Calculated properties

| Formula | Symmetry | System | Theory | Remark | Result | experiment |
|---|---|---|---|---|---|---|
| K2InAs | P63/mmc | - | DFT (PBEsol) | - | volume per atom 31.4 Å³/atom | - |
| Y4Se3 (yttrium selenide) | R-3m, No. 166 | - | WC | without LO-TO splitting | highest phonon wavenumber at q = 0 (without LO–TO splitting) 223 cm^-1 | - |
| Mg5Zn2O7 (magnesium zinc oxide) | I4/mmm, No. 139 | - | rigid-ion Morse (force field) | - | volume per atom 9.4 Å³/atom | - |
| W3S4Se2 | - | 2D form, uniaxial Δa/a0 = +3% at fixed transverse dimensions, with a the shortest lattice vector | DFT (PBEsol) | doubtful | CBM depth below vacuum 3.68 eV | - |
| half-Heusler TiCoSb | - | +2.4% equibiaxial strain in (111) | DFT (PBE) | - | calculated minimum direct band gap 1.539 eV | - |
| MgGeO3 | R3m, No. 160 | - | r2SCAN+rVV10 | doubtful | density of states within about 0.2 eV of the Fermi energy 0.059 states/eV per atom | - |
| fluorite CeO2 | - | - | r2SCAN+rVV10 | - | calculated minimum direct band gap 2.281 eV | smallest direct gap = 3.27 eV (cubic fluorite, powder, UV-vis absorption) |
| Cd4Se3S | P-43m, No. 215 | - | Stillinger-Weber (force field) | without LO-TO splitting | highest phonon wavenumber at q = 0 (without LO–TO splitting) 344 cm^-1 | - |